AlH3 (space group R-3c) (-2.4% biaxial strain in the (0001) plane) was studied in DFT-PBE (remark: without LO-TO splitting), where its highest zone-center phonon frequency equals 1974 cm⁻¹.
Within rigid-ion Morse (force field), Ba2ZrSnO6 (space group P4/mmm) (remark: without LO-TO splitting) is found to have a highest zone-center phonon frequency of 846 cm⁻¹.
Within DFT-PBE, HfZr<sub>2</sub>SiO<sub>8</sub> (space group P-4m2, #115) (remark: without LO-TO splitting) is found to have a highest zone-center phonon frequency of 711 cm⁻¹.
Within DFT-PBEsol, GaAl2 (space group P-3m1) (remark: without LO-TO splitting) is found to have a highest zone-center phonon frequency of 277 cm⁻¹.
Ti3Al (space group P63/mmc) (+2.4% shear strain between [0001] and [1-100]) was studied in PET-MAD-S 1.6 (machine-learned potential) (remark: without LO-TO splitting), where its highest zone-center phonon frequency equals 310 cm⁻¹.
Measurements on unstrained CdF2 (Fm-3m) find a highest zone-centre phonon of 315 cm⁻¹ (300 K, Raman scattering). Within SevenNet-0 (machine-learned potential), fluorite CdF2 (space group Fm-3m) (on the lattice of CaF2) (remark: without LO-TO splitting) is found to have a highest zone-center phonon frequency of 266 cm⁻¹.
A nanosheet of ordered Zr<sub>0.5</sub>Ti<sub>0.5</sub>SeTe (under an in-plane biaxial strain of +3%) was studied in DFT-r2SCAN (remark: without LO-TO splitting), where its highest zone-center phonon frequency equals 258 cm⁻¹.
ScAlO3 (space group Cm) was studied in MACE-MPA-0+D3(BJ) (machine-learned potential) (remark: without LO-TO splitting), where its highest zone-center phonon frequency equals 803 cm⁻¹.
Within DFT-PBE, PbCP<sub>2</sub>H<sub>5</sub>I<sub>3</sub> (space group Amm2, #38) (remark: without LO-TO splitting) is found to have a highest zone-center phonon frequency of 3080 cm⁻¹.
KMgSb (space group P4/nmm) (-1.5% biaxial strain in the (001) plane) was studied in DFT (LDA) (remark: without LO-TO splitting), where its highest zone-center phonon frequency equals 278 cm⁻¹.
PdPtGeSi (space group Pm, #6) was studied in SevenNet-0 (machine-learned potential) (remark: without LO-TO splitting), where its highest zone-center phonon frequency equals 327 cm⁻¹.
SnNbO<sub>3</sub> (space group Pm-3m, #221) was studied in DFT-PBEsol (remark: without LO-TO splitting), where its highest zone-center phonon frequency equals 558 cm⁻¹.
Al4TeSe2S (space group P3m1) (on the lattice of Ga4TeSe2S) was studied in PET-MAD-S 1.6+D3(BJ) (machine-learned potential) (remark: without LO-TO splitting), where its highest zone-center phonon frequency equals 456 cm⁻¹.
SrTaP2Br (space group Ima2) was studied in PET-OMAD-S (machine-learned potential) (remark: without LO-TO splitting), where its highest zone-center phonon frequency equals 525 cm⁻¹.
A sheet of ZrS2 was studied in PET-MAD-S 1.6 (machine-learned potential) (remark: without LO-TO splitting), where its highest zone-center phonon frequency equals 337 cm⁻¹.
Within PET-OMat-S (machine-learned potential), Ag<sub>3</sub>CdNiSe<sub>4</sub> (space group P-43m, #215) (remark: without LO-TO splitting) is found to have a highest zone-center phonon frequency of 166 cm⁻¹.
Within MACE-MPA-0 (machine-learned potential), spherocobaltite (CoCO<sub>3</sub>) (remark: without LO-TO splitting) is found to have a highest zone-center phonon frequency of 1125 cm⁻¹.
ordered Ba<sub>0.5</sub>Sr<sub>0.5</sub>TiO<sub>3</sub> (space group P4/mmm, #123) (-0.75% [001] uniaxial strain) was studied in PET-OMAD-S (machine-learned potential) (remark: without LO-TO splitting), where its highest zone-center phonon frequency equals 721 cm⁻¹.
Within PET-OMAD-S (machine-learned potential), Sn4S2SeTe (space group Cmmm) (remark: without LO-TO splitting) is found to have a highest zone-center phonon frequency of 174 cm⁻¹.
Cs<sub>2</sub>TlGaBr<sub>3</sub>F<sub>3</sub> (space group R3m, #160) was studied in PET-MAD-S 1.6 (machine-learned potential) (remark: without LO-TO splitting), where its highest zone-center phonon frequency equals 272 cm⁻¹.
Ag4CuNiSn2 (space group Pm) was studied in MACE-MPA-0 (machine-learned potential) (remark: without LO-TO splitting), where its highest zone-center phonon frequency equals 167 cm⁻¹.
Within DFT-PBEsol, Pb<sub>2</sub>SnTiO<sub>6</sub> (space group Imm2, #44) (remark: without LO-TO splitting) is found to have a highest zone-center phonon frequency of 773 cm⁻¹.
Within SevenNet-l3i5+D3(BJ) (machine-learned potential), NaSr<sub>2</sub>Ta<sub>3</sub>O<sub>10</sub> (space group P4/mmm, #123) (remark: without LO-TO splitting) is found to have a highest zone-center phonon frequency of 906 cm⁻¹.
Within DFT-PBEsol, NiAs<sub>2</sub> (space group C2/c, #15) (+3% [001] uniaxial strain) (remark: without LO-TO splitting) is found to have a highest zone-center phonon frequency of 305 cm⁻¹.